| Formula | Space group | Case | Functional | Result | experimental value |
|---|---|---|---|---|---|
| CuAl | P-6m2, No. 187 | -2.25% axial strain in the [0001] direction | rVV10 | density of states within about 0.2 eV of the Fermi level 0.258 states/eV per atom; mean Fermi velocity 8.455 10⁵ m/s; energy relative to the unstrained cell 4.525 meV/atom; uniaxial stress, positive in tension -4.748 GPa | - |
| C15 CaPd2 | Fd-3m | at 12 GPa | DFT-r2SCAN | density of states within about 0.2 eV of the Fermi level 0.491 states/eV per atom; melting point 1999 K | CaPd2 (Fd-3m) at ambient pressure: melting point 1573 K |
| Mn3Rh3Sn2 | P4mm, No. 99 | - | DFT-PBEsol | density of states within about 0.2 eV of the Fermi level 1.011 states/eV per atom; spin polarisation near the Fermi level 1.78 %; largest spin moment on one atom 2.973 μB | - |
| Ca2Ge | P63/mmc, No. 194 | - | DFT (LDA) | density of states within about 0.2 eV of the Fermi level 0.092 states/eV per atom | - |
| BaSrFeBiSe6 | F-43m, No. 216 | - | DFT-r2SCAN | density of states within about 0.2 eV of the Fermi level 0.542 states/eV per atom; spin polarisation near the Fermi level 30.01 %; largest spin moment on one atom 3.268 μB | - |
| VWGe2Si2 | P4/mmm, No. 123 | +2% (001) biaxial strain | optB86b-vdW | density of states within about 0.2 eV of the Fermi level 0.374 states/eV per atom; energy relative to the unstrained cell 12.82 meV/atom; mean in-plane stress, positive in tension 7.106 GPa | - |
| simple cubic Ge | - | - | DFT (LDA) | density of states within about 0.2 eV of the Fermi level 0.450 states/eV per atom; mean Fermi velocity 14.36 10⁵ m/s | - |
| KLaRu2O6 | P4/mmm, No. 123 | - | DFT-PBEsol | density of states within about 0.2 eV of the Fermi level 0.684 states/eV per atom; spin polarisation near the Fermi level 7.21 % | - |